DFT results

Q: What does the RPA on formation and cohesion (on r2SCAN's orbitals) give for Mg3O6Te [R-3]?
A: The cohesive energy E_coh from ACFDT-RPA is 4.52 eV per atom and the E_f (RPA) is -2.42 eV per atom.

Q: What does the RPA on formation and cohesion (on r2SCAN's orbitals) give for BaClS [Immm]?
A: The cohesive energy E_coh from ACFDT-RPA is 4.19 eV per atom and the E_f (RPA) is -2.29 eV per atom.

Q: What does the RPA on formation and cohesion (on r2SCAN's orbitals) give for lacroixite (AlFNaO4P)?
A: The cohesive energy E_coh from ACFDT-RPA is 5.23 eV per atom and the E_f (RPA) is -2.96 eV per atom.

Task: estimate the the RPA on formation and cohesion (on r2SCAN's orbitals) result for MoSi2-type Ti2Zn [I4/mmm].
Answer: cohesive energy E_coh from ACFDT-RPA 3.60 eV per atom

Task: estimate the the RPA on formation and cohesion (on r2SCAN's orbitals) result for Ba3(AsO4)2 [R-3m].
Answer: cohesive energy E_coh from ACFDT-RPA 4.98 eV per atom and E_f (RPA) -2.62 eV per atom
In the lab, Ba3(AsO4)2 (R-3m) shows a formation enthalpy of -3421 kJ/mol (298 K).

Task: estimate the the RPA on formation and cohesion (on r2SCAN's orbitals) result for MoZn3 [Pm-3m].
Answer: cohesive energy E_coh from ACFDT-RPA 2.48 eV per atom and E_f (RPA) -0.06 eV per atom

Q: What does the RPA on formation and cohesion (on r2SCAN's orbitals) give for C15 Al2Ca?
A: The cohesive energy E_coh from ACFDT-RPA is 3.01 eV per atom and the E_f (RPA) is -0.344 eV per atom.
When it is measured, the formation enthalpy is -100 kJ/mol.

Q: What does the RPA on formation and cohesion (on r2SCAN's orbitals) give for Hf3S4 [Cmmm]?
A: The cohesive energy E_coh from ACFDT-RPA is 5.85 eV per atom and the E_f (RPA) is -1.57 eV per atom.

Q: What does the RPA on formation and cohesion (on r2SCAN's orbitals) give for GeLi2PbS4 [I-42m]?
A: The cohesive energy E_coh from ACFDT-RPA is 3.56 eV per atom and the E_f (RPA) is -0.97 eV per atom.

Task: estimate the the RPA on formation and cohesion (on r2SCAN's orbitals) result for MnRu5Ti6 [Immm].
Answer: cohesive energy E_coh from ACFDT-RPA 5.93 eV per atom

Task: estimate the the RPA on formation and cohesion (on r2SCAN's orbitals) result for Ba3O7Sc2 [I4/mmm].
Answer: cohesive energy E_coh from ACFDT-RPA 5.58 eV per atom and E_f (RPA) -3.04 eV per atom

Task: estimate the the RPA on formation and cohesion (on r2SCAN's orbitals) result for L12 Ni3Pt [Pm-3m].
Answer: cohesive energy E_coh from ACFDT-RPA 4.71 eV per atom and E_f (RPA) -0.124 eV per atom

Q: What does the RPA on formation and cohesion (on r2SCAN's orbitals) give for GeS4Si [I-4]?
A: The cohesive energy E_coh from ACFDT-RPA is 3.80 eV per atom and the E_f (RPA) is -0.59 eV per atom.

Q: What does the RPA on formation and cohesion (on r2SCAN's orbitals) give for C3NTi4 [R-3m]?
A: The cohesive energy E_coh from ACFDT-RPA is 6.71 eV per atom.

Q: What does the RPA on formation and cohesion (on r2SCAN's orbitals) give for BiZr5 [Cmmm]?
A: The cohesive energy E_coh from ACFDT-RPA is 5.55 eV per atom.

Task: estimate the the RPA on formation and cohesion (on r2SCAN's orbitals) result for NaCN2H [Pbcm].
Answer: cohesive energy E_coh from ACFDT-RPA 4.27 eV per atom and E_f (RPA) -0.27 eV per atom

Q: What does the RPA on formation and cohesion (on r2SCAN's orbitals) give for Pt3Ru4 [I4/mmm]?
A: The cohesive energy E_coh from ACFDT-RPA is 6.18 eV per atom and the E_f (RPA) is -0.03 eV per atom.

Task: estimate the the RPA on formation and cohesion (on r2SCAN's orbitals) result for Cd2SeTe [P-4m2].
Answer: cohesive energy E_coh from ACFDT-RPA 2.27 eV per atom and E_f (RPA) -0.61 eV per atom

Q: What does the RPA on formation and cohesion (on r2SCAN's orbitals) give for CaF12P2 [P-4m2]?
A: The cohesive energy E_coh from ACFDT-RPA is 4.08 eV per atom and the E_f (RPA) is -2.96 eV per atom.

Task: estimate the the RPA on formation and cohesion (on r2SCAN's orbitals) result for Mg2Si [Fm-3m].
Answer: cohesive energy E_coh from ACFDT-RPA 2.62 eV per atom and E_f (RPA) -0.22 eV per atom
Measurements on it find a formation enthalpy of -67 kJ/mol.

Task: estimate the the RPA on formation and cohesion (on r2SCAN's orbitals) result for Fe5Ti [P-3m1].
Answer: cohesive energy E_coh from ACFDT-RPA 4.33 eV per atom

Q: What does the RPA on formation and cohesion (on r2SCAN's orbitals) give for Fe6Ga6Y [Immm]?
A: The cohesive energy E_coh from ACFDT-RPA is 3.87 eV per atom and the E_f (RPA) is -0.341 eV per atom.

Task: estimate the the RPA on formation and cohesion (on r2SCAN's orbitals) result for NaB3H8 [Pmn21].
Answer: cohesive energy E_coh from ACFDT-RPA 3.22 eV per atom and E_f (RPA) -0.19 eV per atom

Q: What does the RPA on formation and cohesion (on r2SCAN's orbitals) give for Ir2Pb3 [R-3c]?
A: The cohesive energy E_coh from ACFDT-RPA is 4.53 eV per atom and the E_f (RPA) is 0.17 eV per atom.

Q: What does the RPA on formation and cohesion (on r2SCAN's orbitals) give for AsCaLi [Pnma]?
A: The cohesive energy E_coh from ACFDT-RPA is 3.11 eV per atom.

Task: estimate the the RPA on formation and cohesion (on r2SCAN's orbitals) result for PuNi3-type Ir3Y.
Answer: cohesive energy E_coh from ACFDT-RPA 7.11 eV per atom and E_f (RPA) -0.612 eV per atom

Task: estimate the the RPA on formation and cohesion (on r2SCAN's orbitals) result for Sc3Tc [P6_3/mmc].
Answer: cohesive energy E_coh from ACFDT-RPA 4.73 eV per atom and E_f (RPA) -0.042 eV per atom

Task: estimate the the RPA on formation and cohesion (on r2SCAN's orbitals) result for LiSiBO4 [I-4].
Answer: cohesive energy E_coh from ACFDT-RPA 5.86 eV per atom and E_f (RPA) -2.82 eV per atom

Task: estimate the the RPA on formation and cohesion (on r2SCAN's orbitals) result for Te4Zr5 [I4/m].
Answer: cohesive energy E_coh from ACFDT-RPA 5.24 eV per atom

Q: What does the RPA on formation and cohesion (on r2SCAN's orbitals) give for chalcopyrite CuGaTe2?
A: The cohesive energy E_coh from ACFDT-RPA is 3.00 eV per atom and the E_f (RPA) is -0.39 eV per atom.
In the lab, CuGaTe2 (I-42d) shows a cohesive energy of 3.239 eV per atom (heat of atomization) and a formation enthalpy of -168.2 kJ/mol.

Q: What does the RPA on formation and cohesion (on r2SCAN's orbitals) give for β-Ga2O3 [C2/m]?
A: The cohesive energy E_coh from ACFDT-RPA is 4.71 eV per atom and the E_f (RPA) is -2.15 eV per atom.
In the lab, it shows a cohesive energy of 4.94 eV per atom (heats of formation) and a formation enthalpy of -1089 kJ/mol (298 K, Kubaschewski thermochemical tables).

Task: estimate the the RPA on formation and cohesion (on r2SCAN's orbitals) result for BaO7Sr2Ti2 [I4/mmm].
Answer: cohesive energy E_coh from ACFDT-RPA 5.94 eV per atom